1. AuSbS3 (Cmc21): rVV10 volume per atom 25.0 Å3/atom
2. ordered SrLaAgSe0.5S2.5 (Cm, #8): r²SCAN me* 0.49 mₑ
3. intermetallic TiWPtAl3 (Amm2, #38), under uniaxial strain of -2% in the [010] direction: GGA-PBEsol volume per atom 14.8 Å3/atom
4. SrHfO3 (C2/m): GGA-PBEsol lowest zone-centre optic mode frequency (negative when imaginary) 91.65 cm^-1, relative permittivity εr (electronic contribution, averaged over directions) 3.956, static refractive index n(0) averaged over directions 1.989
5. Ag3SeF (R3, #146): DD-r2SCANH calculated Eg (direct) 1.717 eV
6. Au4H4SeS3 (Cm, #8): TASK calculated energy gap 2.88 eV
7. hafnon (HfSiO4), -2% (110) biaxial strain: HSE calculated energy gap 7.25 eV; vs lab value: unstrained HfSiO4 (amorphous): band gap 6.0 eV
8. CuCrO2 (Cmcm): r²SCAN magnetic moment 0.00 μB/atom
9. Ga4Al2P3As3 (P-4m2, #115): PBEsol+D3(BJ) hole eff. mass (directional harmonic avg.) 0.194 mₑ
10. ordered HgSe0.4Te0.6 (I-4m2, #119): r²SCAN calculated energy gap 0.00 eV
11. Sb2O3 (P-421c): PET-OMat-S (machine-learned potential) volume per atom 19.7 Å3/atom; vs lab value: Sb2O3 (Fd-3m): volume 17.17 Å³/atom (diffraction)
12. Hf2TiPt9 (P-3m1): r²SCAN (remark: without LO-TO splitting) highest Γ-point phonon frequency 201 cm^-1
13. Ir2Cu2Pd (C2/m): LDA volume per atom 12.9 Å3/atom
14. intermetallic ReAlSn (I4mm, #107): GGA-PBEsol calculated energy gap 0.24 eV
15. intermetallic Mo2Ru3Al (Cmmm, #65): SevenNet-l3i5 (machine-learned potential) volume per atom 14.7 Å3/atom
16. Mg2Al2S2Se3 (P-3m1, #164), under uniaxial strain of -4.5% in the [1-100] direction: PBEsol+D4+SOC calculated energy gap 0.92 eV
17. tetragonal PbTiO3 (P4mm, #99): HSE (remark: doubtful: it relaxed to a cell whose proportions differ from the given one's by over 8%) calculated Eg (direct) 3.975 eV
18. Fr2NaBiH2F4 (I4/mmm, #139): HSE elastic stiffness constant C13 16.95 GPa, elastic stiffness constant C33 32.89 GPa, elastic stiffness constant C44 15.23 GPa, ν (Hill average) 0.265, polycrystalline longitudinal elastic wave velocity vl 2.699 km/s, transverse acoustic velocity vT in polycrystalline form 1.526 km/s
19. BeZn4S4Te (R3m, #160): r²SCAN (remark: without LO-TO splitting) highest Γ-point phonon frequency 593 cm^-1
20. MgZn3Se4 (R3m), on the lattice of CdZn3Se4: PET-OMat-S (machine-learned potential) (remark: without LO-TO splitting) highest Γ-point phonon frequency 296 cm^-1
21. BaPbCdO2Cl2 (Cm, #8), constrained to the SrPbCdO2Cl2 lattice: DD-r2SCANH calculated Eg (direct) 4.887 eV
22. CsRbLiInH6 (P3m1, #156), -1.6% (0001) biaxial strain: GGA-PBEsol E_strained − E_unstrained 1.290 meV per atom, mean in-plane stress σ∥ (positive = tensile) -0.821 GPa
23. Zr2Ti2PdPt3Si4 (Fmm2): GGA-PBEsol (remark: doubtful) relative permittivity εr (electronic contribution, averaged over directions) 17.82, static refractive index n(0) averaged over directions 4.221
24. ordered CdSe0.2Te0.8 (R3m, #160): r²SCAN calculated Eg (direct) 0.834 eV; vs lab value: CdSe0.2Te0.8 (alloy, F-43m): band gap 1.43 eV (photoluminescence)
25. CaCu2Sn (P4/mmm): LDA DOS within ~0.2 eV of EF 0.420 states/eV per atom, mean carrier speed at the Fermi energy 7.729 10⁵ m/s
26. TiTa2W3 (P4/mmm): EAM (force field) volume per atom 16.7 Å3/atom
27. TiV2Ga3 (Cmmm), +2.4% uniaxial strain along [010]: MS-PBEl DOS within ~0.2 eV of EF 0.502 states/eV per atom, E_strained − E_unstrained 3.135 meV per atom, tension-positive uniaxial stress 2.630 GPa
28. Rb2CuBr3Cl (Amm2), on the lattice of Rb2AgBr3Cl: HSE (remark: without LO-TO splitting) highest Γ-point phonon frequency 274 cm^-1
29. calcium scandium niobium oxide Ca2ScNbO6 (Fm-3m, #225): GGA-PBEsol me* 0.56 mₑ
30. RhAg2Zn4 (I4/mmm): OFR2 volume per atom 15.7 Å3/atom
31. intermetallic Ta3W (Immm, #71): vdW-DF-C09 volume per atom 17.2 Å3/atom
32. intermetallic TaIn3 (I4/mmm, #139): PET-OMat-S (machine-learned potential) G_Hill 40.08 GPa, Hill Young's modulus EH 104.2 GPa, elastic stiffness constant C11 139.1 GPa, elastic stiffness constant C12 74.73 GPa, elastic stiffness constant C13 48.13 GPa, elastic stiffness constant C33 157.5 GPa